Computed values

crystal	space group	system	method	remark	result	measured
Fe₂Ir₇Ni₂Os	No. 35	-	HISS	-	magnetic moment per atom 1.0 Bohr magnetons per atom	-
Mg₆MnO₈	No. 225	+0.5% uniaxial deformation along [001]	BEEF-vdW	-	maximum local spin moment 2.817 Bohr magnetons; E_strain 0.126 meV atom⁻¹; σ_uniaxial (tensile > 0) 1.016 GPa	-
ordered Hg₀.₂₅Zn₀.₇₅S	No. 160	-	Stillinger-Weber (force field)	-	polycrystalline shear modulus in the Voigt-Reuss-Hill approximation 25.28 GPa; Hill Young's modulus EH 68.83 GPa; elastic stiffness coefficient c11 119.7 GPa; elastic stiffness coefficient c12 63.24 GPa; elastic stiffness coefficient c13 63.56 GPa; elastic stiffness coefficient c33 123.8 GPa	-
Ba₄O₅Pb	No. 87	-	BLYP	doubtful	average electron effective mass 0.62 m₀	-
ordered In₀.₅Al₀.₅Te	No. 8	-	M08-HX	-	computed band gap 3.2 eV	-
Au₅Hf₃	No. 123	lattice parameters set to Ti₃Au₅ values	r2SCAN	-	density of states N(E) averaged over approximately EF ± 0.2 eV 0.467 states/eV per atom	-
NiAs-type beryllium telluride	No. 194	under 5 GPa pressure	HSE06	-	density of states N(E) averaged over approximately EF ± 0.2 eV 0.096 states/eV per atom	-
zinc zirconate	No. 161	lattice parameters set to ZnTiO₃ values	PET-OMat-S (machine-learned potential)	-	polycrystalline shear modulus in the Voigt-Reuss-Hill approximation 65.54 GPa; Hill Young's modulus EH 181.3 GPa; elastic stiffness coefficient c11 381.4 GPa; elastic stiffness coefficient c12 264.0 GPa; elastic stiffness coefficient c13 202.7 GPa; elastic stiffness coefficient c33 282.6 GPa	-
CH₃GeNO	No. 62	-	rVV10	-	average electron effective mass 1.11 m₀	-
half-Heusler YNiBi	F-43m	-2% biaxial strain in the (001) plane	PET-OMat-S+D3(BJ) (machine-learned potential)	without LO-TO splitting	highest-frequency Γ mode without LO–TO splitting 200 1/cm	-
CoSiV	No. 166	-	r2SCAN	-	a-axis length 3.747 Å; c lattice constant 19.69 Å; calculated density 5.742 g/cm3; mean nearest-neighbour distance 2.335 Å	-
FeLa₂MgO₆	No. 12	under 4 GPa pressure	PBEsol	-	mean atomic volume 11 Å³ per atom	-
Cu₃NbTi₄	No. 123	-	PBEsol	-	formation energy 0.0 eV per atom	-
Ge₄HfTi₄Zr₃	No. 38	(010) in-plane biaxial strain of -2.4%	PBEsol	-	density of states N(E) averaged over approximately EF ± 0.4 eV 0.882 states/eV per atom; E_strain 21.29 meV atom⁻¹; half-trace of the in-plane stress tensor (compression negative) -8.208 GPa	-
BCo₆GeSi	No. 174	ISPIN = 1	PBEsol	-	a-axis length 6.297 Å; c lattice constant 2.608 Å; calculated density 8.624 g/cm3; mean nearest-neighbour distance 2.186 Å	-
C₆CrGe₃Ta₂	No. 156	lattice parameters set to Ta₂TiGe₃C₆ values	HISS	-	density of states N(E) averaged over approximately EF ± 0.4 eV 0.142 states/eV per atom; spin polarisation in the vicinity of the Fermi level 23.97 %; maximum local spin moment 2.603 Bohr magnetons	-
C₃Nb₅Ti	No. 146	-	HSE06	doubtful: it includes the strain energy of another functional's geometry	formation energy -0.7 eV per atom	-
AlCa₄CdPd₄	No. 47	-	PET-OMat-S (machine-learned potential)	-	lowest Γ-point phonon frequency excluding acoustic modes (imaginary reported as negative) 51.04 1/cm	-
AlBrS	No. 12	-	GW (G0W0@r2SCAN)	-	computed band gap 5.8 eV	-
niobium ditelluride	No. 194	-	r2SCAN	-	computed band gap 0.0 eV	NbTe2 (C2/m): band gap = 0 eV (a metal, no gap)
SmAlH6	R-3m	-	PET-OMat-S (machine-learned potential)	-	polycrystalline shear modulus in the Voigt-Reuss-Hill approximation 49.13 GPa; Hill Young's modulus EH 120.2 GPa; elastic stiffness coefficient c11 140.2 GPa; elastic stiffness coefficient c12 28.56 GPa; elastic stiffness coefficient c13 23.93 GPa; elastic stiffness coefficient c33 231.2 GPa	-
Y3Ni2MnAl3	P-62m	-2.25% biaxial strain in the (0001) plane, other dimensions held	PBEsol	-	mean nearest-neighbour distance 2.656 Å; d_min(Mn–first shell) 2.555 Å; longest Mn bond length in the first coordination shell 2.833 Å	-
C₂₀H₂₀S₂	No. 2	-	HSE06+D3(BJ)	doubtful	average electron effective mass 2.40 m₀	-
B₃Os₂	No. 194	-	PBEsol	-	incompressibility 357 GPa	bulk modulus = 396 GPa (equation of state)
AsCaZn	No. 12	-	PBEsol+D3	-	computed smallest direct gap 0.930 eV	-
RuTa₆Zr	No. 139	-	PBEsol	-	computed band gap 0.0 eV	-
CoCr₃	No. 63	-	PBEsol	doubtful	magnetic moment per atom 0.7 Bohr magnetons per atom	-
CdTiN2	I-42d	-	MS1	-	formation energy -0.7 eV per atom	-
B3 beryllium sulfide	-	(111) in-plane biaxial strain of -1.5%	mBJ	-	hole effective mass mh* harmonically averaged over directions 0.542 m₀	-
AlHf₃Mn₄	No. 166	-	rev-vdW-DF2	-	density of states N(E) averaged over approximately EF ± 0.2 eV 0.996 states/eV per atom; spin polarisation in the vicinity of the Fermi level -81.83 %; maximum local spin moment 1.929 Bohr magnetons	-
C₉H₅N	No. 2	under 1 GPa pressure	HLE16	doubtful	hole effective mass mh* harmonically averaged over directions 4.990 m₀	-
MgS₆Sc₂Si	No. 148	-	SevenNet-0 (machine-learned potential)	without LO-TO splitting	highest-frequency Γ mode without LO–TO splitting 344 1/cm	-